Task: estimate the LDA result for MgTiCuZn [F-43m, cubic].
Answer: volume 14.3 Å³ per atom

Task: estimate the SevenNet-l3i5+D3(BJ) (machine-learned potential) result for YScIn2N4 [P4mm] (+2% biaxial strain in the (001) plane).
Answer: energy relative to the unstrained cell 9.329 meV/atom and mean in-plane stress, positive in tension 5.526 GPa

Task: estimate the WC result for Na2Li2SSe [P4mm, tetragonal].
Answer: volume 18.8 Å³ per atom

Q: What does LDA give for CaMgInZn2 [F222, orthorhombic]?
A: The volume is 20.7 Å³ per atom.

Task: estimate the HISS result for LaScPt2 [Amm2, orthorhombic] (at the lattice parameters of LaYPt2).
Answer: calculated band gap 0.00 eV

Task: estimate the r²SCAN result for MgYPd2 [Fm-3m, cubic] (at the lattice parameters of MgYAu2).
Answer: mean distance to the nearest neighbour 2.984 Å and mean distance from the Pd site to its 8 nearest neighbours 2.984 Å

Q: What does MS0 give for MgAuZn2Se4 [I-42m, tetragonal]?
A: The density of states within about 0.2 eV of the Fermi level is 0.602 states/eV per atom.

Q: What does PBEsol give for RbH [R3m]?
A: The calculated smallest direct gap is 2.790 eV.
In the lab, RbH (Fm-3m) shows an optical gap of 4.91 eV (at an unstated temperature, by optical transmission).

Q: What does r²SCAN give for LaRh2Pt3 [Cmmm]?
A: The lattice constant a is 5.326 Å, the lattice constant b is 9.380 Å, the lattice constant c is 4.351 Å, the density is 14.21 g/cm³ and the mean distance to the nearest neighbour is 2.738 Å.

Q: What does PBEsol give for Cd5HgZn2S8 [P3m1, trigonal] (remark: doubtful)?
A: The mean electronic relative permittivity is 6.800, the mean lattice thermal conductivity at 300 K is 2.988 W/(m K), the lattice thermal conductivity across the c axis at 300 K is 3.524 W/(m K), the lattice thermal conductivity along the c axis at 300 K is 1.916 W/(m K), the mean lattice thermal conductivity at 300 K with a single isotope of each element is 3.057 W/(m K) and the long-wavelength refractive index (mean over directions) is 2.608.

Task: estimate the HSE06 result for AlB2P3 [P3m1, trigonal] (at p = 10 GPa).
Answer: density of states within about 0.4 eV of the Fermi level 0.102 states/eV per atom

Task: estimate the HSE03 result for fluorite-type PtSn2 [Fm-3m].
Answer: calculated band gap 0.00 eV

Task: estimate the PBEsol result for V2WMo2 [R-3m, rhombohedral].
Answer: elastic constant C33 360.9 GPa, elastic constant C44 121.9 GPa, Drude plasma energy (mean over directions) 6.483 eV, Drude plasma energy (in the basal plane) 6.606 eV, Drude plasma energy (along c) 6.230 eV and resistivity times mean free path, ρλ (mean over directions) 7.577 10⁻¹⁶ Ω m²

Task: estimate the PET-MAD-S 1.6 (machine-learned potential) result for TiSnS4 [P2221, orthorhombic].
Answer: volume 27.2 Å³ per atom

Task: estimate the PET-OMat-S (machine-learned potential) result for Pt4Al3GaGe4 [P-43m, cubic].
Answer: bulk modulus 119 GPa

Task: estimate the r²SCAN result for Ti2RhCuAl2 [P-6m2, hexagonal].
Answer: density 5.988 g/cm³, mean distance to the nearest neighbour 2.536 Å, lattice constant a 4.362 Å, lattice constant c 5.320 Å and mean distance from the Rh site to its 11 nearest neighbours 2.713 Å